Computed values

* monoclinic ordered Cd₀.₅Zn₀.₅O(010) surface [Cm], 6.8 Å thick layer: DFT (PBEsol) calculated electronic band gap 0.91 eV
* bct Si [I4/mmm]: hybrid DFT (HSE06) calculated electronic band gap 0.78 eV; vs measured: Si (adamantine, Fd-3m): band gap 1.12 eV (300 K)
* AlGa3F12 [Im-3m]: HSE06@PBE calculated electronic band gap 6.87 eV
* TiO₂(B) [C2/m]: HSEsol calculated electronic band gap 4.25 eV; vs measured: band gap 3.0 eV (TiO2 (B), n-type)
* δ′-NbN [P6₃/mmc]: rVV10 calculated electronic band gap 0.00 eV; vs measured: NbN (Fm-3m): band gap 0 eV (a metal, no gap)
* orthorhombic MgZr₂O₅ [Cmcm]: HSE06@PBE calculated electronic band gap 6.47 eV
* tetragonal Cd₂ZnSSe₂(100) surface [I4̄m2], 8.4 Å thick layer: DFT (PBE) calculated electronic band gap 1.49 eV
* L12 LaPd₃(111) surface, 4.8 Å thick layer: optB88-vdW calculated electronic band gap 0.00 eV; vs measured: bulk LaPd3 (Pm-3m): band gap 0 eV (a metal, no gap)
* BaSrF4 [R-3m], (11-20) surface, 8.6 Å film: revPBE calculated electronic band gap 5.40 eV
* Zn4Se2TeS [I-42m], (100) surface, 11.4 Å film: HSE06@PBE calculated electronic band gap 1.39 eV
* monoclinic YInB₂N₄(010) surface [Cm], 7.2 Å thick layer: HSE06@PBE calculated electronic band gap 2.19 eV
* CdZnSe2 [R3m]: HSE06@PBE calculated electronic band gap 1.44 eV; vs measured: CdZnSe2 (alloy, F-43m): band gap 2.1 eV (experimental value quoted from Adachi's 2009 compilation)
* CdZn [P-6m2]: DFT (r2SCAN) calculated electronic band gap 0.00 eV
* rhombohedral AgInTe₂(112̄0) surface [R3̄m], 4.2 Å thick layer: DFT (PBEsol) calculated electronic band gap 1.74 eV; vs measured: bulk AgInTe2 (I-42d): band gap 0.99 eV (300 K, indirect, absorption)
* tetragonal ordered YSc₀.₅Al₀.₅N₂ [I4/mmm]: GW (G₀W₀@PBEsol) calculated electronic band gap 1.19 eV
* CdSb-type ZnSb: HSE06@PBE (remark: doubtful: the step to a band edge, which was taken from another method's bands, may not hold here) calculated electronic band gap 0.53 eV; vs measured: band gap 0.5 eV (orthorhombic, indirect)
* GaAl2As3 [Imm2], (100) surface, 6.1 Å film: HSE06@PBE calculated electronic band gap 0.96 eV
* tetragonal LaBiAl₂O₆ [I4̄2m]: DFT-LDA calculated electronic band gap 2.23 eV
* WSSe [R3m]: hybrid DFT (HSE06) calculated electronic band gap 1.35 eV; vs measured: WSSe (R3m): optical gap 1.77 eV (film, 1 layer, 295 K, micro-photoluminescence peak)
* monoclinic GaTe, 2D sheet, 1-layer-thick film: DFT-LDA calculated electronic band gap 1.43 eV; vs measured: GaTe (C2/m): band gap 1.67 eV (nanostructure, 4 layers, room-temperature photoluminescence peak)
* tetragonal SrLaGaO₄(100) surface [I4mm], 9.6 Å thick layer: LAK calculated electronic band gap 3.14 eV
* monoclinic Li₂TeO₃ [C2/c], 2D sheet, 1-layer-thick film: HSE06@PBE calculated electronic band gap 5.29 eV
* orthorhombic SnSe [Pnma]: rev-vdW-DF2 calculated electronic band gap 0.51 eV; vs measured: band gap 0.9 eV (orthorhombic)
* rhombohedral GeBi₂Te₄ [R3̄m]: HSEsol calculated electronic band gap 0.86 eV; vs measured: band gap 0.18 eV